tetragonal BeZn3O4 [I-42m], neutral Zn vacancy (site 1 of 2), 32-site supercell
functional: GGA-PBEsol
mean radial shift ⟨Δr⟩ of the defect's first neighbours (negative if inward): 0.216 Å
maximum host-atom displacement Δr_max: 0.216 Å

VBr3 (vanadium tribromide), two-dimensional crystal
functional: PET-OMat-S (machine-learned potential)
E_f: -1.1 eV atom⁻¹

tetragonal HfZrN2(110) [P4/mmm], 6.8 Å thin film
functional: GGA-PBE
average DOS within approximately ±0.2 eV of the Fermi level: 0.338 states/eV per atom

tetragonal Hg5In2Te8 [I-4m2], Tl replacing Hg (site 1 of 2), on 1 of 10 sublattice sites
functional: PET-MAD-S 1.6 (machine-learned potential)
energy of substitution: 0.0 eV

CsCl-type ScAg(110), 12.2 Å thin film
functional: GGA-PBE
average nearest-neighbor distance: 2.909 Å
distance between the top and bottom atomic planes of the slab: 9.659 Å
closest atom–atom distance: 2.859 Å

GdPt3 [Pm-3m], (111) surface, 9.4 Å film
functional: GGA-PBE
average DOS within approximately ±0.2 eV of the Fermi level: 0.909 states/eV per atom
spin polarisation near the Fermi level: -0.59 %
largest atomic spin magnetic moment: 6.948 Bohr magnetons

rhombohedral GeSi3(11-20) [R3m], hydrogen-terminated film, 9.7 Å thick
functional: HSE06@PBE
theoretical electronic band gap: 1.6 eV

cubic Zr4Co4Bi3Sb [P-43m]
functional: GGA-PBE
mh* (harmonic average over directions): 1.223 mₑ
G_VRH: 66.35 GPa
Young's modulus (Voigt–Reuss–Hill average): 168.8 GPa
maximum zone-centre phonon frequency ω_max of the modelled cell: 240.3 1/cm
ΔE_mix vs. F-43m ZrCoBi and F-43m ZrCoSb: 2.519 meV atom⁻¹
isotropic Poisson ratio (VRH): 0.272

trigonal HgZnTeSe [P3m1]
functional: Stillinger-Weber (force field)
G_VRH: 19.09 GPa
Young's modulus (Voigt–Reuss–Hill average): 51.36 GPa
elastic tensor component C11: 75.92 GPa
elastic tensor component C12: 42.68 GPa
elastic tensor component C13: 42.45 GPa
elastic tensor component C33: 94.35 GPa

monoclinic WTiMo2Te8 [Pm], two-dimensional crystal, 1 layer thick
functional: PBE+D3(BJ)
E_f: -0.2 eV atom⁻¹

hexagonal TiTaSi2 [P-6m2], Hf replacing Ta, on 1 of 9 sublattice sites
functional: r²SCAN
average DOS within approximately ±0.4 eV of the Fermi level: 0.456 states/eV per atom

InAl3P4 [I-42m]
functional: GGA-PBEsol
a-axis lattice constant: 5.568 Å
c lattice constant: 11.12 Å

diamond cubic Si [Fd-3m], (001) surface, 5.5 Å film, hydrogen-capped
functional: GGA-PBE
slab thickness between the outermost non-H nuclei: 4.044 Å
minimum interatomic distance excluding H atoms: 2.352 Å

CaC2-type barium dioxide
functional: HSE06@PBE
theoretical electronic band gap: 3.9 eV

MgZnO2 [P4/mmm], (110) surface, 4.3 Å film
functional: GGA-PBE
theoretical electronic band gap: 1.2 eV
experiment: MgZnO2 (alloy, P63mc): band gap 4.5 eV (film)

orthorhombic Ga5P2As3(100) [Imm2], 7.9 Å thin film
functional: r²SCAN
average nearest-neighbor distance: 2.373 Å
distance between the top and bottom atomic planes of the slab: 6.523 Å
closest atom–atom distance: 2.322 Å

tetragonal Zr2GaBiTe2 [P-4m2], neutral Ga on the Te site, 24-site supercell
functional: GGA-PBEsol
average DOS within approximately ±0.4 eV of the Fermi level: 0.341 states/eV per atom

hexagonal NaCuAs(11-20) [P6_3/mmc], 8.1 Å thin film
functional: r²SCAN
remark: doubtful: it includes the strain energy of another functional's geometry
E_surf: 0.9 J/m²

1T-hafnium(IV) sulfide, Br replacing S, -3% biaxial strain in the (0001) plane, 1/18 doping
functional: PBE+D3(BJ)
a-axis lattice constant: 3.497 Å
c lattice constant: 5.892 Å
average of the 3 shortest interatomic distances from the doping site: 2.745 Å
change in average atomic volume: 1.220 %

trigonal CuInSSe [P3m1], Zr replacing In, on 1 of 9 sublattice sites
functional: GGA-PBE
average DOS within approximately ±0.4 eV of the Fermi level: 0.277 states/eV per atom

cubic barium zirconium oxide
functional: HSE
theoretical electronic band gap: 4.7 eV
experiment: band gap 4.93 eV (powder, diffuse reflectance)

BiSeI [Pnma], Sb substituting for Bi, 1 in 8
functional: GGA-PBE
theoretical largest energy gap near the Fermi level: 1.501 eV
theoretical HOMO-LUMO gap: 1.501 eV
experiment: undoped BiSeI (Pnma): optical gap 1.28 eV (optical absorption)

ZrSiC2 [R3m]
functional: HSE06@PBE
theoretical direct band gap: 1.835 eV

AuSn4, (001)-oriented film, with a thickness of about 10 Å
functional: GGA-PBEsol
average DOS within approximately ±0.2 eV of the Fermi level: 0.458 states/eV per atom